compound & symmetry & case & method & remark & computed band-gap energy [eV] & experiment \\
\hline
W$_2$MoSi$_6$ & C222, orthorhombic & +1.6% biaxial strain in the (100) plane & AM05 & - & 0.00 & - \\
zinc-blende ZnS & - & +0.8% uniaxial strain along [001] & GW (G₀W₀@PBE) & - & 3.10 & unstrained ZnS (zincblende, F-43m): band gap 3.66 eV (300 K) \\
Sn$_5$Si$_7$ & P3m1, trigonal & +1.6% biaxial strain in the (10-10) plane & HSE & - & 0.18 & - \\
GaAlO$_3$ & R3c, rhombohedral & on the lattice of InAlO3 & GGA-PBEsol & - & 2.71 & GaAlO3 (alloy, R-3c): band gap 6.45 eV (film, XPS energy-loss onset) \\
ordered Sn$_{0.125}$Si$_{0.875}$ & Amm2, orthorhombic & -2% biaxial strain in the (001) plane & PBEsol0 & - & 1.20 & - \\
ordered Al$_{0.5}$Ga$_{0.5}$N & P3m1, trigonal & - & GGA-PBEsol & - & 2.64 & - \\
ordered W$_{0.5}$Mo$_{0.5}$N & Imm2, orthorhombic & - & rev-vdW-DF2 & - & 0.00 & - \\
SnGe$_2$SiO$_8$ & C2/m, monoclinic & +3% biaxial strain in the (001) plane, other dimensions held & PBE0@PBE & - & 3.96 & - \\
Ga$_6$Te$_3$Se$_2$S & - & sheet, +1.5% uniaxial strain along a shortest lattice vector & PBE0 & - & 2.41 & - \\
Al$_3$P$_2$Sb & P3m1, trigonal & - & HSE & - & 0.87 & - \\
LuNbO$_4$ (lutetium niobate) & P-4m2, tetragonal & on the lattice of ScNbO4 & PBEsol0 & - & 3.68 & - \\
In$_2$GaAlS$_5$O & Cm, monoclinic & - & HSE06@PBE & - & 1.55 & - \\
WMoS$_3$Te & P3m1, trigonal & - & PBE0@PBE & doubtful: the step to a band edge, which was taken from another method's bands, may not hold here & 1.57 & - \\
SnSe (tin selenide) & - & sheet, +2% biaxial strain in its plane & HSE06@PBE & - & 1.30 & - \\
indium gallium aluminum nitride (InGaAl2N4) & Cm, #8 & - & LAK & - & 2.42 & - \\
PdAuSn$_8$ & C222, orthorhombic & +3% uniaxial strain along [010], other dimensions held & revPBE & - & 0.00 & - \\
AgTiCo$_6$C$_2$ & P4/mmm, tetragonal & - & r²SCAN & - & 0.00 & - \\
MgCd$_2$O$_3$ & P-3m1, trigonal & - & GLLB-SC & - & 1.93 & - \\
ZrNb2TiSi4 & Pmm2 & at 10 GPa & GGA-PBE & - & 0.00 & - \\
hexagonal barium chloride & - & -1% uniaxial strain along [11-20] & HSE06@PBE & - & 5.84 & - \\
rutile titanium dioxide & - & -1% biaxial strain in the (001) plane & r²SCAN & - & 2.25 & unstrained TiO2 (rutile, P42/mnm): band gap 3.0 eV (direct) \\
wurtzite CdSe & P63mc & - & LDA & - & 0.47 & band gap 1.7 eV (hexagonal) \\
Ag$_4$CuAl$_5$ & P-6m2, hexagonal & +3.38% shear strain between [11-20] and [0001] & LDA & - & 0.00 & - \\
BaSrZrHfO$_6$ & F-43m, cubic & - & PBE0@PBE & - & 5.98 & - \\
GaBN2 & P-6m2 & - & HSE & - & 2.67 & - \\
Ta$_2$WMoS$_8$ & Pmm2, orthorhombic & - & TPSS & - & 0.00 & - \\
K$_2$Li$_8$TaNbO$_{10}$ & P1, triclinic & +0.8% biaxial strain in the (010) plane & r²SCAN & - & 4.61 & - \\
ZrTaSi & Pnma, orthorhombic & - & AM05 & - & 0.00 & - \\
LaGaPb & P6$_3$/mmc, hexagonal & - & LAK & - & 0.00 & - \\
BiGaSeTe2 & - & sheet & PBE0@PBE & - & 2.26 & - \\
CdCl$_2$ (cadmium chloride) & Fm-3m, cubic & - & LDA & - & 1.46 & CdCl2 (R-3m): band gap 6.4 eV (single crystal, near-normal-incidence reflectance) \\
ordered Ge$_{0.75}$Si$_{0.25}$ & P3m1, trigonal & +1.8% shear strain between [1-100] and [0001] & PBE0 & - & 1.34 & - \\